DFT results

Compound; Space group; System; Functional; Remark; Result; experimental value
wurtzite InP; P63mc; -; Vashishta (force field); -; volume per atom 25.8 Å^3/atom; InP (F-43m): volume = 25.27 Å³/atom (diffraction)
AuCoAs2; P-3m1, No. 164; neutral As vacancy defect, 36-atom cell, from the pure elements; rSCAN; doubtful: it includes the strain energy of another functional's geometry; defect formation enthalpy ΔH_f 1.22 eV; -
GeC3; Imm2, No. 44; -; DFT-PBEsol; doubtful: the gap is so narrow that the bands may be crossed or inverted; theoretical minimum direct energy gap 0.595 eV; -
ordered Sc0.5Ga0.5N; P4/mmm, No. 123; -; PET-OMAD-S (machine-learned potential); -; volume per atom 10.4 Å^3/atom; -
PtPd3Ni2Si3; Amm2; (010) surface, 5.3 Å film; DFT-PBEsol; -; "mean nearest-neighbour distance 2.310 angstrom; height difference between the highest and lowest nuclei in the film 4.121 angstrom; shortest interatomic distance 2.244 angstrom"; -
TiRuO4; Cmmm; (010) surface, 10.0 Å film; DFT-PBE; -; net magnetic moment μ 0.26 μ_B/atom; -
tetragonal WSi2; -; (001) slab, 3.9 Å film; DFT-PBEsol; -; density of states within about 0.2 eV of the Fermi energy 1.126 states/eV per atom; -
Y3InPN3; P4/mmm, No. 123; -; DFT (r2SCAN); -; "calculated density 5.709 g/cm³; mean nearest-neighbour distance 2.458 angstrom; unit cell dimension a 5.186 angstrom; unit-cell edge length c 4.915 angstrom; avg. distance from N to its 6 NNs 2.548 angstrom; avg. distance from P to its 6 NNs 2.548 angstrom"; -
PbSiC2; R3m, No. 160; neutral Li interstitial, under -1% of biaxial strain in the (0001) plane (on the ordered crystal's own axes), 28-atom cell; PBE+D3(BJ); -; "theoretical maximum bandgap in the neighbourhood of the Fermi energy 0.450 eV; theoretical gap between the highest occupied and lowest unoccupied levels 0.000 eV"; -
In4Ga4As4Bi3Sb; R3m, No. 160; -; PET-OMat-S (machine-learned potential); -; Debye temperature from elastic constants 208.8 K; -
PdNi; R-3m, No. 166; Zn atom occupying a Ni lattice site, 1 in 16; DFT-PBEsol; -; substitutional energy -1.07 eV; -
LiMg2Pt; R-3m, No. 166; Pd atom occupying a Pt lattice site, under +2% of biaxial strain in the (111) plane, 25% Pd; DFT-PBE; -; density of states within about 0.4 eV of the Fermi energy 0.369 states/eV per atom; -
B2 CoFe; Pm-3m; -; DFT-PBE; -; net magnetic moment μ 2.24 μ_B/atom; saturation moment per atom = 2.35 μB (CuZn type, 0 K, ordered state)
AlBP2; R3m; Hg substituting for B, 1 in 7; DFT-PBEsol; -; "unit cell dimension a 3.552 angstrom; unit-cell edge length c 18.09 angstrom; ⟨d⟩ from the doped site to its 4 NNs 2.500 angstrom; per-atom volume change ΔV/V_0 3.801 %"; -
In2GaAsP2; Cc, No. 9; -; DFT (r2SCAN); -; "unit cell dimension a 7.131 angstrom; unit-cell parameter b 12.36 angstrom; unit-cell edge length c 7.092 angstrom; calculated density 4.908 g/cm³; mean nearest-neighbour distance 2.447 angstrom; β (conventional cell) 109.2 °"; -
antifluorite Li2Se; -; (110) slab, 17.0 Å film; DFT-PBEsol; -; theoretical energy band gap 3.01 eV; -